In experiments on GaAs (P63mc), the highest zone-centre phonon is 267 cm⁻¹ (nanostructure, Raman scattering at room temperature). According to MACE-MPA-0+D3(BJ) (machine-learned potential), wurtzite gallium(III) arsenide (under uniaxial strain of +1.5% in the [0001] direction) (remark: without LO-TO splitting) has a highest-frequency Γ mode without LO–TO splitting of 254 cm-1.
At the GGA-PBE level, Rb5Cl4I (P4/mmm) (remark: without LO-TO splitting) shows a highest-frequency Γ mode without LO–TO splitting of 155 cm-1.
According to GGA-PBEsol, vacancy-ordered double perovskite rubidium hexabromostannate (external pressure of 2 GPa) (remark: without LO-TO splitting) has a highest-frequency Γ mode without LO–TO splitting of 224 cm-1.
As measured, BiTeBr (ambient-pressure layered phase, BiTeI type, P3m1) has a highest zone-centre phonon of 152 cm⁻¹ (single crystal, 300 K, Raman spectroscopy). At the r2SCAN+D3(BJ) level, bismuth telluride bromide (Pnma) (remark: without LO-TO splitting) shows a highest-frequency Γ mode without LO–TO splitting of 154 cm-1.
At the SevenNet-0+D3(BJ) (machine-learned potential) level, K5LiS6 (Amm2) (remark: doubtful: it relaxed to a cell whose proportions differ from the given one's by over 8%; without LO-TO splitting) shows a highest-frequency Γ mode without LO–TO splitting of 483 cm-1.
According to GGA-PBEsol, NaLi2H3 (P-3m1) (uniaxially strained by +2% along [11-20], zero transverse strain) (remark: without LO-TO splitting) has a highest-frequency Γ mode without LO–TO splitting of 985 cm-1.
In experiments on unstrained InSb (zincblende, F-43m), the highest zone-centre phonon is 179.6 cm⁻¹ (300 K, polarized micro-Raman). At the GGA-PBE level, indium(III) antimonide (under biaxial strain of +1% in the (111) plane) (remark: without LO-TO splitting) shows a highest-frequency Γ mode without LO–TO splitting of 164 cm-1.
According to MACE-MPA-0 (machine-learned potential), ZnSb2 (Pa-3) (remark: without LO-TO splitting) has a highest-frequency Γ mode without LO–TO splitting of 153 cm-1.
According to PET-OMAD-S (machine-learned potential), Mg2AsI (R3m) (under biaxial strain of +3% in the (0001) plane) (remark: without LO-TO splitting) has a highest-frequency Γ mode without LO–TO splitting of 335 cm-1.
According to GGA-PBE, Y2RhZn (P4/mmm) (under biaxial strain of +3% in the (001) plane) (remark: without LO-TO splitting) has a highest-frequency Γ mode without LO–TO splitting of 186 cm-1.
According to MACE-MPA-0 (machine-learned potential), GeSiO3 (Amm2) (remark: without LO-TO splitting) has a highest-frequency Γ mode without LO–TO splitting of 870 cm-1.
At the r²SCAN level, SnPb3TeSe3 (Cm) (remark: without LO-TO splitting) shows a highest-frequency Γ mode without LO–TO splitting of 125 cm-1.